With r²SCANh, we obtain for lithium strontium aluminum fluoride (LiSAF) a computed least direct gap of 9.47 eV. In the lab, it shows an optical gap of 10.4 eV (optical absorption edge).

With r2SCAN meta-GGA, we obtain for half-Heusler LiCdP a lattice constant a of 6.095 Å. In the lab, LiCdP (F-43m) shows a = 6.1 Å (MgAgAs type).

With BEEF-vdW, we obtain for Au2HfAl in Fm-3m a volume of 18 Å³/atom.

Calculations on Pb5(PO4)3Cl (lead chloride phosphate) in P6_3/m with RPBE (remark: of the electrons alone, at long wavelengths) yield a refractive index of 2.01 and a birefringence of 0.0167. Measurements on it find a refractive index of 2.05 (pyromorphite, single crystal, at 589 nm) and a size of the birefringence of 0.012 (pyromorphite, at 589 nm).

With r²SCAN+rVV10, we obtain for BiSbTeSe2 in R3m a formation energy of -0.3 eV/atom.

Calculations on Cr2GaC (chromium gallium carbide) in P6_3/mmc with vdW-DF3-opt2 yield an elastic constant C33 of 331 GPa, an elastic constant C44 of 133 GPa and an elastic constant C66 of 120 GPa.

With optB88-vdW, we obtain for Cs2CuCl4 (cesium tetrachlorocuprate(II)) in Pnma an elastic constant C33 of 28.7 GPa, an elastic constant C44 of 1.9 GPa and an elastic constant C66 of 4.2 GPa.

Calculations on diamond cubic elemental silicon with r2SCAN meta-GGA (remark: of the electrons alone, at long wavelengths) yield a refractive index of 3.39. Experimentally, it has a refractive index of 3.4 (diamond, 300 K).

With r²SCAN+D4, we obtain for YbB6 in Pm-3m a lattice constant a of 4.098 Å. In experiments on YbB6 (Pm-3m), a = 4.14 Å (cubic).

Calculations on orthorhombic CuFe2S3 with LAK yield a spin moment of Fe of 3.46 μB. Experiment gives CuFe2S3 (Pnma) an ordered moment of 3.2 μB (orthorhombic cubanite, single crystal, for Fe, neutron diffraction).

With AM05, we obtain for chalcopyrite copper aluminum sulfide an elastic constant C33 of 122 GPa, an elastic constant C44 of 50.7 GPa and an elastic constant C66 of 49.9 GPa.

With optB88-vdW, we obtain for Ba3P3O10Cl in Pca2_1 a volume of 17 Å³/atom. When it is measured, the volume is 16.64 Å³/atom (293 K, diffraction).